Simulation summary

When Ti2N (I41/amd) is measured, the volume is 12.58 Å³/atom (diffraction). GGA-PBEsol gives Ti2N [No. 162] a volume of 12 Å³/atom.

HSE06 predicts that YPd6Cu6 [C2/m] has a density of states within about 0.4 eV of the Fermi level of 0.236 states/eV per atom.

r²SCAN gives a neutral arsenic monovacancy (site 2 of 6) in ordered In0.125Al0.875As [No. 25] (32-atom cell, from the pure elements) a defect formation energy of 4.8 eV.

r²SCAN predicts that the (100) surface of Sr2TaO4 [I4/mmm] (6.0 Å film) has a surface energy of 1.1 J/m2.

r²SCAN predicts that antimony on the magnesium site in Cu2MgSiS4 [No. 31] (1 in 4) has a substitution energy of 4.5 eV.

N12 predicts that TiNiSi-type NiMnGe (010) (5.4 Å film) (remark: doubtful: it includes the strain energy of another functional's geometry) has a surface energy of 2.3 J/m2.

LDA predicts that Ba2Zn2PBiO [No. 1] has a theoretical band gap of 0.2 eV.

r²SCAN gives Cu4ZnCdPb2Te8 [Amm2] a theoretical band gap of 0.0 eV.